Computed values

At the HSE06 hybrid DFT level, Sn2LaKTe2O12 in P312 shows a theoretical direct gap E_g^dir of 4.79 eV.

At the r2SCAN+rVV10 level, Bi3LaSr3 in C2 shows a κ_lat along the a axis at 300 K from the phonon Boltzmann equation in r2SCAN of 1.27 W/(m K), a lattice contribution to the thermal conductivity along b at 300 K (Boltzmann transport, r2SCAN meta-GGA) of 1.19 W/(m K), a lattice contribution to the c-axis thermal conductivity at 300 K from Boltzmann transport theory at the r2SCAN level of 1.26 W/(m K), a phonon mean free path at 50% cumulative lattice thermal conductivity at 300 K (BTE, r2SCAN) of 23.2 nm, an average LTC at 300 K excluding isotope scattering, from r2SCAN Boltzmann transport calculations of 1.23 W/(m K) and a 4ph scattering rate Γ_4ph normalised by the total rate for heat-carrying modes at 300 K (BTE with r2SCAN force constants) of 6.4 %.

At the r2SCAN meta-GGA level, TcRaO3 in R-3m shows a bulk modulus of 112 GPa.

At the r2SCAN meta-GGA level, rhombohedral NiF3 in R-3c shows a density ρ of 4.51 g cm⁻³, an energy above the lowest-energy combination of other phases of 10 meV/atom, a cohesive energy of 3.76 eV atom⁻¹ and a N(E_F) of 0.15 per eV per atom.

According to linear response in r2SCAN, Zr2Tc2C3 in C2/m (spin-orbit: if heavy) has an electron-phonon mass enhancement parameter λ at the r2SCAN level, after any spin-orbit coupling correction of 0.33.

At the Boltzmann equation in the hybrid HSE06+D3 level, Hf3ScNi3TlTe8 in P3m1 (remark: without scattering by electrons) shows an orientation-averaged phonon thermal conductivity at 300 K calculated with the HSE06 hybrid functional of 3.26 W/(m K).

In the lab, PdTe2 (P-3m1) shows a volume of 23.90 Å³/atom (113 K, diffraction). According to r2SCAN meta-GGA, PdTe2 in Pnnm has a cell volume per atom of 25.9 Å³/atom.

At the r2SCAN meta-GGA level, CuCs3O3 in P-1 shows a cell volume per atom of 22.8 Å³/atom.

At the r2SCAN+rVV10 level, the CdAgCsTeSe(201) surface in Pnma (remark: may be polar) shows a surface energy of 0.43 J m⁻².

At the perturbation theory (r2SCAN) level, ZrIBr in Cm (temperature: 900, bands: hse06, carriers: holes, doping: 19) shows a clamped-ion permittivity ε_∞ used for AMSET transport calculations of 9.9.

According to HSE06 hybrid DFT, Be2SnGeP4 in P2221 has a theoretical direct gap E_g^dir of 1.59 eV.

According to r2SCAN+rVV10, ScOBr in Pnma has a theoretical band-gap energy of 3.56 eV.